{"compound": "Pb5Se3Te2", "space_group": "R3m", "method": "GGA-PBEsol", "remark": "without LO-TO splitting", "highest phonon wavenumber at q = 0 (without LO–TO splitting) [cm⁻¹]": 159}
{"compound": "tetragonal AgRbSe", "space_group": "P4/nmm", "method": "GGA-PBEsol", "remark": "without LO-TO splitting", "highest phonon wavenumber at q = 0 (without LO–TO splitting) [cm⁻¹]": 138}
{"compound": "2H-YCuO2", "space_group": "P63/mmc", "system": "+1.6% uniaxial strain along [0001]", "method": "r2SCAN+D3(BJ)-ATM", "remark": "without LO-TO splitting", "highest phonon wavenumber at q = 0 (without LO–TO splitting) [cm⁻¹]": 718}
{"compound": "monoclinic GaIn3SeS3", "space_group": "Pm", "system": "-3% isotropic strain within the (001) plane", "method": "GGA-PBEsol", "remark": "doubtful: it relaxed to a cell whose proportions differ from the given one's by over 8%; without LO-TO splitting", "highest phonon wavenumber at q = 0 (without LO–TO splitting) [cm⁻¹]": 323}
{"compound": "cubic HgMg3Te4", "space_group": "P-43m", "method": "PET-OMAD-S (machine-learned potential)", "remark": "without LO-TO splitting", "highest phonon wavenumber at q = 0 (without LO–TO splitting) [cm⁻¹]": 258}
{"compound": "hexagonal NiMgP", "space_group": "P-6m2", "method": "GGA-PBEsol", "remark": "without LO-TO splitting", "highest phonon wavenumber at q = 0 (without LO–TO splitting) [cm⁻¹]": 412}
{"compound": "AlSb", "system": "strained +0.75% in shear between [110] and [001]", "method": "HSE", "remark": "without LO-TO splitting", "highest phonon wavenumber at q = 0 (without LO–TO splitting) [cm⁻¹]": 320, "lab value": "unstrained AlSb (F-43m): highest zone-centre phonon = 319 cm⁻¹ (infrared reststrahlen reflectivity)"}
{"compound": "monoclinic GaCuAg", "space_group": "Cc", "method": "GGA-PBEsol", "remark": "without LO-TO splitting", "highest phonon wavenumber at q = 0 (without LO–TO splitting) [cm⁻¹]": 209}
{"compound": "tetragonal Sn5SSe2Te2", "space_group": "I4mm", "method": "MACE-MPA-0 (machine-learned potential)", "remark": "without LO-TO splitting", "highest phonon wavenumber at q = 0 (without LO–TO splitting) [cm⁻¹]": 199}
{"compound": "quaternary Heusler SnNiCoMn", "system": "(001) biaxial strain, ε∥ = +1%, ε⊥ = 0", "method": "GGA-PBEsol", "remark": "without LO-TO splitting", "highest phonon wavenumber at q = 0 (without LO–TO splitting) [cm⁻¹]": 227}
{"compound": "tetragonal Pd2YGe2", "space_group": "I4/mmm", "system": "uniaxial strain ∥ [100]: +1%", "method": "GGA-PBEsol", "remark": "without LO-TO splitting", "highest phonon wavenumber at q = 0 (without LO–TO splitting) [cm⁻¹]": 269}
{"compound": "ScBiSbInO6", "space_group": "R3", "system": "at 6 GPa", "method": "GGA-PBEsol", "remark": "without LO-TO splitting", "highest phonon wavenumber at q = 0 (without LO–TO splitting) [cm⁻¹]": 667}
{"compound": "Ti2RhNi", "space_group": "P4/mmm", "method": "PET-OMat-S (machine-learned potential)", "remark": "without LO-TO splitting", "highest phonon wavenumber at q = 0 (without LO–TO splitting) [cm⁻¹]": 287}
{"compound": "orthorhombic-I ZrO2", "space_group": "Pbca", "method": "r²SCAN", "remark": "without LO-TO splitting", "highest phonon wavenumber at q = 0 (without LO–TO splitting) [cm⁻¹]": 786, "lab value": "ZrO2 (monoclinic, P21/c): highest zone-centre phonon = 757 cm⁻¹ (highest Raman-active mode, Raman spectroscopy)"}
{"compound": "tetragonal ZrY2P3", "space_group": "I4/mmm", "system": "+0.5% isotropic strain within the (001) plane", "method": "PET-OMat-S (machine-learned potential)", "remark": "without LO-TO splitting", "highest phonon wavenumber at q = 0 (without LO–TO splitting) [cm⁻¹]": 325}
{"compound": "rhombohedral GaSc3AlN5", "space_group": "R3m", "method": "GGA-PBEsol", "remark": "without LO-TO splitting", "highest phonon wavenumber at q = 0 (without LO–TO splitting) [cm⁻¹]": 698}